Task: estimate the DFT (PBE) result for In2GaAl3P2N4 (P1).
Answer: longest Ga bond length in the first coordination shell 2.304 Å

Task: estimate the DFT-LDA result for VSnSe4 (P-3m1).
Answer: net magnetic moment μ 0.19 Bohr magnetons per atom

Task: estimate the DFT (PBEsol) result for hcp Cu (P63/mmc) (+1.6% biaxial strain in the (0001) plane).
Answer: atomic volume 11.6 Å^3/atom
In experiments on unstrained Cu (Fm-3m), the volume is 11.81 Å³/atom (diffraction).

Task: estimate the DFT (PBEsol) result for tetragonal HfTiZr2O8 (I-42m, #121) (+2.25% biaxial (001) strain at constant perpendicular cell length).
Answer: min. optical phonon freq. at Γ (imag. as negative) 81.52 cm^-1, mean electronic dielectric constant ε_∞ 5.683, long-wavelength index of refraction (isotropic average) 2.384 and birefringence (n_e − n_o) -0.188

Task: estimate the DFT (PBEsol) result for orthorhombic Mg3SeTe2 (Imm2, #44) (-1.5% strain applied along the [100] axis).
Answer: elastic strain energy 0.825 meV per atom and stress along the uniaxial loading direction (positive for tension) -0.568 GPa

Task: estimate the SevenNet-0 (machine-learned potential) result for rhombohedral Ag2TaNbO6 (R-3, #148).
Answer: min. optical phonon freq. at Γ (imag. as negative) -127.2 cm^-1

Q: What does DFT (r2SCAN) give for rhombohedral Sn2BiTaO6 (R-3, #148)?
A: The E_form is -1.84 eV per atom.

Q: What does DFT (PBEsol) give for orthorhombic Fe2CoAg (Pmmm, #47)?
A: The density of states at the Fermi level is 0.687 states/eV per atom, the average Fermi velocity is 3.381 10⁵ m/s, the spin polarization P close to the Fermi level is -48.24 % and the largest on-site spin moment is 2.610 μ_B.

Task: estimate the SevenNet-0 (machine-learned potential) result for hexagonal diamond Si (P63/mmc).
Answer: min. optical phonon freq. at Γ (imag. as negative) 145.6 cm^-1

Task: estimate the MACE-MPA-0 (machine-learned potential) result for cubic ScSn3N4 (Pm-3m, #221).
Answer: E_form 0.04 eV per atom

Q: What does PET-OMat-S (machine-learned potential) give for Cd2SeTe (P3m1)?
A: The total-energy difference E − E_R3m is 1.01 meV per atom.

Q: What does WC give for orthorhombic Ti3V2N5 (Immm, #71) (remark: doubtful: it includes the strain energy of another functional's geometry)?
A: The E_form is -1.86 eV per atom.